Calculated properties

Crystal  Case  Method  Calculated smallest valence-to-conduction band separation at the same k-point [eV]  experiment
skutterudite CoSb$_{3}$  structure relaxed at the r²SCAN level  G0W0 from r2SCAN  0.62  band gap = 0.03 eV (skutterudite, ultraviolet photoemission spectroscopy)